## MgO (magnesium oxide) in Fm-3m, -1.6% (111) biaxial strain
DFT (PBE) results
strain energy per atom: 6.381 meV atom⁻¹
average in-plane stress (tensile positive): -6.523 GPa

## TiSnS$_4$ (titanium tin sulfide) in Imma, uniaxial strain ∥ [010]: +1%, transverse dimensions constant
DFT (PBE) results
average nearest-neighbor distance: 2.484 Å
shortest Ti nearest-neighbour distance: 2.444 Å
longest Ti–neighbour distance in the first coordination sphere: 2.495 Å

## CdMnCl$_4$ (cadmium manganese chloride), sheet, isotropic in-plane strain of +1.2%
DFT (PBE) results
maximum spin magnetic moment on a single atom: 4.474 μ_B

## SbTaAs$_2$I$_2$ in P3m1, under 4 GPa pressure
r2SCAN meta-GGA results
density of electronic states g(E) within roughly 0.2 eV on either side of the Fermi level: 0.689 states/eV per atom

## ScNiO$_3$ (scandium nickel oxide) in P4mm
DFT (PBEsol) results
ρ: 4.813 g/cm^3
average nearest-neighbor distance: 1.901 Å
lattice parameter along the a axis: 3.548 Å
c-axis length: 4.157 Å
Ni-site bond length averaged over the 5 nearest neighbours: 1.836 Å

## Ga4Se3S in P-6m2
PET-MAD-S 1.6+D3(BJ) (machine-learned potential) results
bulk modulus B$_0$: 36 GPa

## Cu3Au-type Pd$_3$Sn
DFT (PBE) results
ΔH$_f$: -0.50 eV/atom

## WV$_3$SeTe$_7$ in Pm
optB88-vdW results
cell volume per atom: 25.6 A^3/atom

## SnSi3 in R3m, +3% biaxial strain in the (0001) plane
DFT (PBEsol) results
strain energy per atom: 20.78 meV atom⁻¹
average in-plane stress (tensile positive): 4.483 GPa

## Ta$_2$SiGe in Pmm2, +0.5% [010] uniaxial strain
DFT (PBEsol) results
density of electronic states g(E) within roughly 0.2 eV on either side of the Fermi level: 0.358 states/eV per atom
⟨v$_F$⟩: 6.990 10⁵ m/s
strain energy per atom: 0.223 meV atom⁻¹
uniaxial normal stress (compression negative): 0.895 GPa

## In$_4$Ga$_2$P$_3$Sb$_3$ in Cm, -0.8% (001) biaxial strain
DFT (PBEsol) results
longest Ga–neighbour distance in the first coordination sphere: 2.670 Å
strain along the (001) plane normal: 0.700 %

## pyrochroite MnH2O2 in P-3m1
DFT-LDA results
remark: not the ground state
cell volume per atom: 8.1 A^3/atom
lab value: volume = 8.20 Å³/atom (300 K, diffraction)

## cubic perovskite CsMgF$_3$
DFT (PBE) results
remark: without LO-TO splitting
top zone-centre optical mode: 290 cm^-1

## BaMnO$_3$ (barium manganese oxide) in P6$_3$mc
DFT (PBEsol) results
cell volume per atom: 13.4 A^3/atom
lab value: BaMnO3 (P63/mmc): volume = 13.54 Å³/atom (diffraction)

## MoW$_2$O$_9$ (molybdenum tungsten oxide) in Cmmm
r2SCAN meta-GGA results
ΔH$_f$: -2.16 eV/atom

## Rb$_2$SiF$_6$ in Fm-3m, -1% [111] uniaxial strain
PET-MAD-S 1.6 (machine-learned potential) results
strain energy per atom: 0.161 meV atom⁻¹
uniaxial normal stress (compression negative): -0.308 GPa

## Sr$_2$HfGeO$_6$ in Fm-3m, under 5 GPa pressure
HSE03 results
calculated direct gap E$_g$,dir: 6.219 eV

## ZnHgS$_2$ (zinc mercury sulfide) in P3m1, in the CdHgS$_2$ lattice
optB88-vdW results
remark: without LO-TO splitting
top zone-centre optical mode: 268 cm^-1

## Co3PdSi8 in Pmmm
DFT (PBEsol) results
ρ: 5.328 g/cm^3
average nearest-neighbor distance: 2.311 Å
lattice parameter along the a axis: 3.785 Å
unit-cell parameter b: 5.530 Å
c-axis length: 7.563 Å
Pd-site bond length averaged over the 8 nearest neighbours: 2.452 Å

## intermetallic PdFe$_2$Co in P3m1, in the MnFe$_2$Co lattice
DFT (PBEsol) results
remark: doubtful
c-axis Drude plasma frequency: 4.680 eV
directionally averaged resistivity–mean free path product: 5.163 10⁻¹⁶ Ω m²
resistivity–mean free path product in the basal plane: 4.349 10⁻¹⁶ Ω m²
c-axis resistivity–mean free path product: 8.255 10⁻¹⁶ Ω m²

## Ge$_3$Sn in R3m
GFN1-xTB (tight binding) results
cell volume per atom: 26.2 A^3/atom

## Ba$_2$La$_2$Ni$_4$O$_{11}$ (barium lanthanum nickel oxide) in Cmmm
PBE+U results
magnetic moment: 0.21 Bohr magnetons per atom

## In$_2$AlSb$_3$ (indium aluminum antimonide) in I-4m2
PBE0 results
calculated band-gap energy: 1.44 eV

## delta2-MoN
PET-OMAD-S (machine-learned potential) results
cell volume per atom: 9.8 A^3/atom
lab value: MoN (P63mc): volume = 10.01 Å³/atom (diffraction)

## carobbiite (KF)
HSE06@PBE results
calculated band-gap energy: 8.41 eV
lab value: band gap = 10.7 eV (rocksalt)

## Hg$_2$SSe in P3m1
PBEsol0 results
remark: doubtful: the run may have ended in a false, metastable or unconverged electronic or spin state
calculated band-gap energy: 0.00 eV

## FeAlO$_3$ (iron aluminum oxide) in R32, under 2 GPa pressure
DFT (PBEsol) results
magnetic moment: 0.00 Bohr magnetons per atom
lab value: FeAlO3 (orthorhombic, Pna21) at ambient pressure: saturation moment per atom = 0.08 μB (powder, approximate, spontaneous magnetization per Fe)

## ZrC (zirconium carbide) in P6$_3$mc
DFT (PBE) results
cell volume per atom: 16.4 A^3/atom
lab value: ZrC (Fm-3m): volume = 12.98 Å³/atom (298 K, diffraction)

## cubic CaZrO$_3$, under 6 GPa pressure
GW (G₀W₀@PBE) results
calculated direct gap E$_g$,dir: 5.465 eV

## CdI2, sheet, -3% biaxial strain in its plane
HSE06@PBE results
conduction band minimum below the vacuum level: 3.37 eV

## MgZnSi$_2$N$_4$ in Pc, +2% (001) biaxial strain
DFT (PBE) results
longest Zn–neighbour distance in the first coordination sphere: 2.114 Å
strain along the (001) plane normal: -1.356 %

## BaPbW$_2$O$_8$ (barium lead tungsten oxide) in I-4
DFT (PBE) results
remark: doubtful: it includes the strain energy of another functional's geometry
ΔH$_f$: -2.28 eV/atom